Simulation summary

Q: What does PBEsol give for aluminum on the platinum site (AlPt) in platinum silicide (Pnma) (remark: the crystal distorts easily, so it may depend on the cell)?
A: The relaxation volume (192-site supercell) is 1.3 Å³, the distance from the defect atom to the nearest Si atom is 2.49 Å, the displacement of the Al defect atom from the center of its site is 0.15 Å and the Bader charge of the Al defect atom is 2.02 e.

Q: What does r2SCAN+rVV10 give for Sn(NMe2)4 adsorbed on β-Si3N4(0001) with 6.0 F and 6.0 NH per nm² (adsorbed as the whole molecule, 0.67 per square nanometre) (remark: not checked against measurements)?
A: The adsorption energy (negative if bound) is -0.70 eV.

Measurements on LuAu2In (Fm-3m) find a = 6.822 Å.
Task: estimate the r²SCAN result for Heusler LuAu2In.
Answer: lattice constant a 6.862 Å

Q: What does r2SCAN+rVV10 give for dichlorobis(cyclopentadienyl)hafnium adsorbed on a full inhibitor layer of bis(dimethylamino)dimethylsilane (bound by SiMe2(NMe2)2 + H* → SiC4H12N* + C2H7N; 1.7 per nm²) on OH-terminated amorphous HfO2 (6.7 OH nm⁻²) (1.19 nm² periodic slab model) (remark: not checked against measurements; one patch of a glass that a learned potential made)?
A: The molecular adsorption energy (negative if bound) is -0.67 eV.

Q: What does HSE06 on r2SCAN geometries give for an O atom (bonded to 2 Ga and 1 Zn; 3.41 Å from the defect) at an O vacancy (charge +2; the missing O was bonded to 2 Ga and 1 Zn; nearest metals Ga at 2.1 Å, Zn at 2.4 Å, Zn at 3.1 Å, Ga at 3.2 Å and Zn at 3.5 Å) in amorphous oxide with a metal composition of In:Ga:Zn = 1:1:2 (remark: such values missed their lab check; a learned potential made the glass)?
A: The quadrupole coupling C_Q of ¹⁷O is 5.79 MHz.

Q: What does HSE06 on r2SCAN+rVV10 geometries give for In-substituted wurtzite GaN (33.3% cation-site substitution) ((0001) film biaxially strained by +2%, one Ga32In16N48 SQS, P reversal in 48 f.u., lowest path found, path unconstrained) (remark: not checked against measurements)?
A: The switching barrier is 92.0 meV per formula unit.

Q: What does PBEsol on r2SCAN+rVV10 geometries give for anatase TiO2 with 1 Ba for Ti and 1 O vacancy in 8 formula units (lowest arrangement found, stress-free, space group Cm, the ideal anatase cell's axes a ≤ b) (remark: not checked against measurements; the anatase cell is probably only metastable; the anatase cell is partly reconstructed; functionals give different space groups)?
A: The mean Born effective charge of Ti along a is 6.25 e, the mean Born effective charge of Ti along b is 5.21 e, the mean Born effective charge of Ti along c is 5.27 e, the mean Born effective charge of Ba along a is 2.85 e, the mean Born effective charge of Ba along b is 2.67 e and the mean Born effective charge of Ba along c is 3.13 e.

Task: estimate the r2SCAN-D4//ωB97X-D3(BJ) result for the removal of one hydrogen atom from an isolated HOF molecule to leave OF (remark: not checked against measurements).
Answer: bond dissociation energy at 0 K 3.98 eV